Computed values

Ti2Nb2CN3 (space group Pmmm), +0.5% [010] uniaxial strain by GGA-PBEsol -> lattice parameter a 3.053 Å, lattice constant b 4.334 Å, length of lattice vector c 6.132 Å, D_calc 6.867 g cm⁻³, average nearest-neighbor distance 2.152 Å, minimum first-shell distance around C 2.134 Å
magnesite (MgCO3) (space group R-3c), +1.5% biaxial strain in the (11-20) plane by GGA-PBE -> lattice parameter a 4.729 Å, length of lattice vector c 15.40 Å, D_calc 2.848 g cm⁻³, average nearest-neighbor distance 1.464 Å, minimum first-shell distance around Mg 2.126 Å, longest Mg bond length in the first coordination shell 2.166 Å; vs measured: unstrained MgCO3 (R-3c): density = 3.009 g/cm³ (298 K, X-ray); unstrained MgCO3 (calcite-type rhombohedral, R-3c): a = 4.628, c = 15.055 Å (300 K, hexagonal setting, energy-dispersive powder XRD)
C11b Cr2Al by r²SCAN -> lattice parameter a 2.920 Å, length of lattice vector c 8.642 Å, D_calc 5.902 g cm⁻³, average nearest-neighbor distance 2.436 Å; vs measured: a = 3, c = 8.65 Å (tetragonal MoSi2 type, 298 K, powder neutron diffraction), density = 5.633 g/cm³ (X-ray)
ZrNi4Zn (space group F-43m) by GGA-PBEsol -> lattice parameter a 6.681 Å, D_calc 8.717 g cm⁻³, average nearest-neighbor distance 2.488 Å, minimum first-shell distance around Zr 2.771 Å, longest Zr bond length in the first coordination shell 2.893 Å; vs measured: a = 6.792 Å (powder, X-ray diffraction)
HfZrO4 (space group R-3m) by GGA-PBE -> lattice parameter a 3.603 Å, length of lattice vector c 17.65 Å, D_calc 8.377 g cm⁻³, average nearest-neighbor distance 2.201 Å, minimum Zr–neighbor distance d_min 2.210 Å
Ba4Co3F14 (space group P-62m) by PBE+U -> lattice parameter a 7.205 Å, length of lattice vector c 7.478 Å
HfZr2N3 (space group P-3m1) by GGA-PBE -> lattice parameter a 3.236 Å, length of lattice vector c 7.944 Å, D_calc 9.290 g cm⁻³, average nearest-neighbor distance 2.273 Å
orthorhombic SiSe2 (space group Ibam) by r2SCAN+D3(BJ) -> lattice parameter a 5.947 Å, lattice constant b 9.666 Å, length of lattice vector c 5.839 Å, D_calc 3.681 g cm⁻³, average nearest-neighbor distance 2.280 Å, minimum first-shell distance around Si 2.280 Å; vs measured: a = 6.003 Å (quoted from Pearson's Handbook, on the paper's own axes), density = 3.65 g/cm³
ZrTaTi2Si4 (space group Cmmm), -2.25% (001) biaxial strain by GGA-PBEsol -> lattice parameter a 7.181 Å, lattice constant b 8.730 Å, length of lattice vector c 3.851 Å, D_calc 6.607 g cm⁻³, average nearest-neighbor distance 2.624 Å, minimum first-shell distance around Ta 2.596 Å
PrB6 (space group Pm-3m) by GGA-PBEsol -> lattice parameter a 4.101 Å, D_calc 4.954 g cm⁻³, average nearest-neighbor distance 1.830 Å; vs measured: a = 4.121 Å (CaB6 type), density = 4.84 g/cm³ (X-ray density)
LiGaGe (space group P63mc), -1% biaxial strain in the (0001) plane by GGA-PBEsol -> lattice parameter a 4.154 Å, length of lattice vector c 6.796 Å, D_calc 4.882 g cm⁻³, average nearest-neighbor distance 2.585 Å, minimum first-shell distance around Ga 2.522 Å, longest Ga bond length in the first coordination shell 2.753 Å; vs measured: unstrained LiGaGe (P63mc): a = 4.175, c = 6.783 Å (X-ray diffraction); unstrained LiGaGe (hexagonal, P63mc): density = 4.84 g/cm³ (from lattice constants)
Hf2ZrSnO8 (space group P1), +0.8% uniaxial strain along [001] by GGA-PBEsol -> lattice parameter a 5.087 Å, lattice constant b 5.119 Å, length of lattice vector c 5.407 Å, D_calc 8.271 g cm⁻³, average nearest-neighbor distance 2.040 Å, minimum first-shell distance around Zr 2.040 Å
CsAu3O2 (space group P-3m1) by GGA-PBE -> lattice parameter a 6.177 Å, length of lattice vector c 5.253 Å, D_calc 7.232 g cm⁻³, average nearest-neighbor distance 2.355 Å, minimum first-shell distance around O 2.042 Å, longest O bond length in the first coordination shell 2.042 Å
In2NAs (space group P-4m2), at 4 gigapascals by GGA-PBE -> lattice parameter a 3.903 Å, length of lattice vector c 5.526 Å, D_calc 6.285 g cm⁻³, average nearest-neighbor distance 2.321 Å, mean bond length between the N site and its 4 nearest neighbours 2.240 Å
spinel Mg2VO4, FM by r²SCAN -> lattice parameter a 8.322 Å, D_calc 3.770 g cm⁻³, average nearest-neighbor distance 1.891 Å; vs measured: Mg2VO4 (spinel, Fd-3m): density = 3.66 g/cm³ (X-ray density); Mg2VO4 (inverse spinel, Fd-3m): a = 8.39 Å
B13C2 (space group R-3m) by r²SCAN -> lattice parameter a 5.648 Å, length of lattice vector c 12.09 Å, D_calc 2.454 g cm⁻³, average nearest-neighbor distance 1.635 Å, minimum first-shell distance around C 1.436 Å, longest C bond length in the first coordination shell 1.606 Å; vs measured: a = 5.67, c = 12.19 Å (rhombohedral, hexagonal axes); B6.5C (alloy, R-3m): density = 2.44 g/cm³ (X-ray)
Mg2Cd3SeTe4 (space group Cm), +1.5% uniaxial strain along [010] by GGA-PBE -> lattice parameter a 23.83 Å, lattice constant b 4.659 Å, length of lattice vector c 6.379 Å, D_calc 4.745 g cm⁻³, average nearest-neighbor distance 2.766 Å, minimum first-shell distance around Cd 2.713 Å
K2PbZnBr6 (space group P4/mmm), at 1.5 gigapascals by GGA-PBE -> lattice parameter a 5.656 Å, length of lattice vector c 10.76 Å, D_calc 4.005 g cm⁻³, average nearest-neighbor distance 2.862 Å, mean bond length between the K site and its 12 nearest neighbours 3.945 Å
La2Y3LuO9 (space group Cm), -3% (100) biaxial strain by GGA-PBE -> lattice parameter a 14.78 Å, lattice constant b 3.476 Å, length of lattice vector c 8.538 Å, D_calc 6.633 g cm⁻³, average nearest-neighbor distance 2.262 Å, minimum first-shell distance around La 2.287 Å
TaCu (space group C2/m), -0.5% [100] uniaxial strain by GGA-PBEsol -> lattice parameter a 12.42 Å, lattice constant b 4.154 Å, length of lattice vector c 6.664 Å, D_calc 13.57 g cm⁻³, average nearest-neighbor distance 2.493 Å, minimum first-shell distance around Ta 2.507 Å
ordered Si0.5Ge0.5 (space group Pmma) by GGA-PBEsol -> lattice parameter a 3.926 Å, lattice constant b 3.936 Å, length of lattice vector c 5.550 Å, D_calc 3.900 g cm⁻³, average nearest-neighbor distance 2.388 Å, minimum first-shell distance around Si 2.369 Å
alpha-quartz SiO2, -1.2% [0001] uniaxial strain by GGA-PBEsol -> lattice parameter a 4.967 Å, length of lattice vector c 5.387 Å, D_calc 2.600 g cm⁻³, average nearest-neighbor distance 1.620 Å, minimum first-shell distance around Si 1.620 Å, longest Si bond length in the first coordination shell 1.624 Å; vs measured: unstrained SiO2 (α-quartz, P3121): a = 4.91, c = 5.371 Å (polycrystal, natural mineral in ore, XRD Rietveld refinement), density = 2.655 g/cm³
ordered Ga0.75Al0.25N (space group P-43m), +0.5% [111] uniaxial strain by GGA-PBEsol -> lattice parameter a 4.471 Å, D_calc 5.428 g cm⁻³, average nearest-neighbor distance 1.916 Å, minimum first-shell distance around Ga 1.948 Å, longest Ga bond length in the first coordination shell 1.952 Å, mean transverse strain ε_trans -0.086 %
ordered CsPbCl1.5Br1.5 (space group P-4m2), +2% (001) biaxial strain by GGA-PBE -> lattice parameter a 5.995 Å, length of lattice vector c 11.66 Å, D_calc 4.065 g cm⁻³, average nearest-neighbor distance 3.179 Å, minimum first-shell distance around Cl 2.826 Å, longest Cl bond length in the first coordination shell 2.998 Å